DFT results

1. NaHgBiBr3Cl3 [P1]: AM05 electron effective mass 1.19 m_0
2. ε-Ti2N [P42/mnm], under uniaxial strain of +0.75% in the [110] direction: r2SCAN cell volume per atom 12 A^3/atom; vs experimental value: unstrained Ti2N (P42/mnm): volume 12.37 Å³/atom (diffraction)
3. ordered Sn0.2Si0.8C [I-4m2]: BLYP theoretical E_g 1.4 eV
4. PbCd3S4 [Cm]: PET-OMAD-S (machine-learned potential) (remark: without LO-TO splitting) maximum zone-center phonon frequency (no LO-TO splitting) 308 1/cm
5. CaCu2Se2 [P-3m1]: HSEsol cell volume per atom 19 A^3/atom
6. In3Ga2P3As2 [R3m]: MACE-MPA-0 (machine-learned potential) incompressibility 62 GPa
7. PS2 [C2]: DSH theoretical smallest valence-to-conduction band gap at the same k-point 3.403 eV
8. HfTaSi [Ima2], in the unit cell of HfZrSi: PBEsol (remark: without LO-TO splitting) maximum zone-center phonon frequency (no LO-TO splitting) 346 1/cm
9. Mo3PdSe8 [R-3]: PBEsol calculated density 7.388 g/cm^3, nearest-neighbor distance averaged over all atoms 2.520 angstrom, lattice constant a 8.692 angstrom, length of lattice vector c 10.57 angstrom, average distance between Pd and its 6 nearest neighbours 2.592 angstrom, average distance between Mo and its 6 nearest neighbours 2.523 angstrom
10. Ba2Au4ZnGaIn2 [C222], under biaxial strain of +2% in the (001) plane: r2SCAN lowest zone-center optical phonon frequency (negative if imaginary) 24.04 1/cm
11. NbPd2 [Immm]: LDA N(E) within ~0.2 eV of E_F 0.627 states/eV per atom, average v_F 5.400 10⁵ m/s
12. AgSnSb [F-43m]: PBEsol+D3 incompressibility 73 GPa
13. Sc3YO6 [R-3]: r2SCAN ε_∞ (isotropic average) 4.177, mean long-wavelength refractive index 2.044, birefringence (n_e − n_o) 0.017
14. CrCo2Al [Fm-3m], +1% biaxial strain in the (001) plane: HSE06 N(E) within ~0.2 eV of E_F 0.309 states/eV per atom, degree of spin polarisation around E_F 66.90 %, highest spin magnetic moment among all atomic sites 1.192 Bohr magnetons, ΔE vs. the undeformed cell 1.812 meV per atom, average of the two in-plane principal stresses (tension taken as positive) 2.643 GPa
15. CuTl3Sb2Te2 [P-4m2]: rev-vdW-DF2 heat of formation 0.1 eV per atom
16. TiNbN2 [Pmma]: PBEsol heat of formation -1.6 eV per atom